formula, symmetry, system, method, result, measured
β-cristobalite silica, I-42d, -1% biaxial strain in the (001) plane, Vashishta (force field), average volume per atom 14.3 Å3/atom, unstrained SiO2 (P3221): volume 12.56 Å³/atom (diffraction)
TiSiC2, P-4m2, -, LDA, single-crystal elastic constant C33 319.8 GPa; single-crystal elastic constant C44 51.63 GPa; Poisson's ratio (Hill) 0.360; polycrystalline longitudinal sound velocity 8.801 km/s; S-wave velocity of the polycrystalline material 4.116 km/s; Debye temperature derived from elastic moduli 614.5 K, -